Measurements on NaB3O5 (P21/c) find a formation enthalpy of -2299.1 kJ/mol (monoclinic, 298 K). At the MACE-MPA-0 (a learned potential that was trained on PBE), at its own relaxed structure and not DFT's level, NaB$_3$O$_5$ (space group P2$_1$/c, #14) shows an energy of formation of -2.36 eV per atom. At the r2SCAN-L level, 1T-TiTe2 (space group P-3m1) shows a net moment of 0.00 μB per atom. At the r2SCAN+U with independent particles and G0W0's gap level, spinel CoCr2O4 (space group Fd-3m) (on the r2SCAN+U structure) shows an electronic permittivity of 5.14. In the lab, LiBa4Ta3O12 (8H) shows a static permittivity of 28 (polycrystal, 298 K). According to revPBE+D3, 8H hexagonal perovskite LiBa$_4$Ta$_3$O$_{12}$ has a static permittivity of 40.3. At the PBEsol level, B19 TiPd (space group Pmma, #51) shows an energy of formation of -0.57 eV per atom. According to PBE, β-SeCl$_4$ (remark: it relaxed far from the starting structure) has a lattice constant a of 18.062 Å, a lattice constant b of 10.175 Å, a lattice constant c of 17.184 Å and a cell angle β of 112.98 degrees. According to r2SCAN0, tetragonal CsO$_2$ (space group I4/mmm, #139) has a computed band gap of 3.42 eV. Measurements on LiI (Fm-3m) find a C44 of 13.5 GPa (rock salt, single crystal). At the rev-vdW-DF2 level, LiI (space group Fm-3m, #225) shows an elastic constant C33 of 39.7 GPa, an elastic constant C44 of 15.5 GPa and an elastic constant C66 of 15.5 GPa. Measurements on Ba4Ag3Ge20 (Pm-3n) find a volume of 23.59 Å³/atom (diffraction). At the r2SCAN0 level, Ba$_4$Ag$_3$Ge$_{20}$ (space group Pm-3n, #223) shows a volume of 23.5 Å³ per atom. Experiment gives Na2ZnGe2Se6 (I4/mcm) a = 7.757, c = 18.734 Å (293 K, diffraction). According to PBEsol, Na$_2$ZnGe$_2$Se$_6$ (space group I4/mcm, #140) has a lattice constant a of 7.739 Å and a lattice constant c of 18.646 Å. Measurements on CrSi2 (P6222) find a volume of 12.02 Å³/atom (diffraction). At the HSEsol level, C40 CrSi$_2$ (space group P6$_2$22, #180) shows a volume of 11.2 Å³ per atom. In the lab, ScN (Fm-3m) shows a volume of 10.94 Å³/atom (diffraction). According to AM05, rock-salt ScN has a volume of 11.1 Å³ per atom. Measurements on CuGaSe2 (I-42d) find a formation enthalpy of -316.6 kJ/mol. At the PBE+D3 level, chalcopyrite CuGaSe$_2$ shows an energy of formation of -0.43 eV per atom. Measurements on Sm2O3 (C2/m) find a = 14.16, b = 3.621, c = 8.84 Å (powder X-ray diffraction, on the paper's own axes). According to r2SCAN+D4, monoclinic Sm$_2$O$_3$ has a lattice constant a of 14.183 Å, a lattice constant b of 3.609 Å, a lattice constant c of 8.837 Å and a cell angle β of 99.83 degrees. At the HSE06+D3 level, TlCr$_5$Se$_8$ (space group C2/m, #12) (remark: D3 may have made this false) shows a net moment of 1.07 μB per atom. When Fe2P (P-62m) is measured, the volume is 11.42 Å³/atom (85 K, diffraction). At the r2SCAN level, Fe2P (space group P-62m) shows a volume of 10.9 Å³ per atom. At the r2SCAN+rVV10 level, GdFe$_3$(BO$_3$)$_4$ (space group R32, #155) shows a cohesive energy of 6.37 eV per atom. According to r2SCAN, copper metaborate (space group I-42d, tetragonal) has a spin moment of Cu of 0.70 μB. In experiments on CdTeO3 (Pnma), a = 7.458, b = 14.522, c = 11.046 Å (293 K, diffraction, on the paper's own axes). According to rVV10, β-CdTeO3 (space group Pnma) has a lattice constant a of 7.532 Å, a lattice constant b of 14.693 Å and a lattice constant c of 11.212 Å. In the lab, NaNO2 (Imm2) shows a bulk modulus of 21.9 GPa (single crystal, diamond-anvil single-crystal XRD). According to LDA, Reuss's bound, as under hydrostatic pressure, ferroelectric NaNO$_2$ has a bulk modulus of 33 GPa. In experiments on Na2ZnSn2S6 (Fdd2), the volume is 25.28 Å³/atom (293 K, diffraction). According to LAK, Na$_2$ZnSn$_2$S$_6$ (space group Fdd2, #43) has a volume of 26.2 Å³ per atom. At the revPBE+D3 level, Ta (space group Im-3m, #229) shows a net moment of 0.00 μB per atom. When YCl3 (C2/m) is measured, the cohesive energy is 4.64 eV per atom (heats of formation). At the r2SCAN level, YCl$_3$ (space group C2/m, #12) shows a cohesive energy of 4.63 eV per atom. According to LC-ωPBE, GaMo$_4$S$_8$ (space group F-43m, #216) (based on the r2SCAN crystal structure) has a computed least direct gap of 5.70 eV. In the lab, LiGdF4 (I41/a) shows a bulk modulus of 76 GPa (Birch-Murnaghan fit). According to r2SCAN, Reuss's bound at 300 K, LiGdF$_4$ (space group I4$_1$/a, #88) has a bulk modulus of 77 GPa. According to PBE, AgVO$_2$(IO$_3$)$_2$ (space group Pccn, #56) has a volume of 15.1 Å³ per atom. Experimentally, PbWO4 (I41/a) has a volume of 14.81 Å³/atom (290 K, diffraction). According to MS2, scheelite-type PbWO$_4$ has a volume of 14.9 Å³ per atom. Experimentally, TiN (Fm-3m) has a shear modulus of 173 GPa (Brillouin scattering), a Young's modulus of 450 GPa (298 K), a Poisson's ratio of 0.222 (ceramic, hot isostatically pressed at 180 MPa, about 99.3% dense, vibrating discs), a C11 of 631 GPa (cubic) and a C12 of 165 GPa (cubic). At the BEEF-vdW level, TiN shows an isotropic shear modulus of 184 GPa, an isotropic Young's modulus of 452 GPa, an isotropic Poisson's ratio of 0.225, an elastic constant C11 of 576 GPa, an elastic constant C12 of 123 GPa and an elastic constant C13 of 123 GPa. As measured, Pb2VO2(SeO3)2Cl (P21) has a = 8.333, b = 5.317, c = 10.71 Å (single crystal, 293 K, single-crystal X-ray diffraction, on the paper's own axes). At the r2SCAN+D3 level, Pb$_2$VO$_2$(SeO$_3$)$_2$Cl (space group P2$_1$, #4) shows a lattice constant a of 8.313 Å, a lattice constant b of 5.277 Å, a lattice constant c of 10.666 Å and a cell angle β of 111.74 degrees. According to LDA, Ba$_4$Ru$_3$O$_{10}$ (space group Cmce, #64) has a net moment of 0.04 μB per atom. According to r2SCAN+D4, K$_3$GdF$_6$ (space group P2$_1$/c, #14) has a spin moment of Gd of 6.83 μB. According to revPBE+D3, Td-WTe$_2$ has a volume of 23.8 Å³ per atom.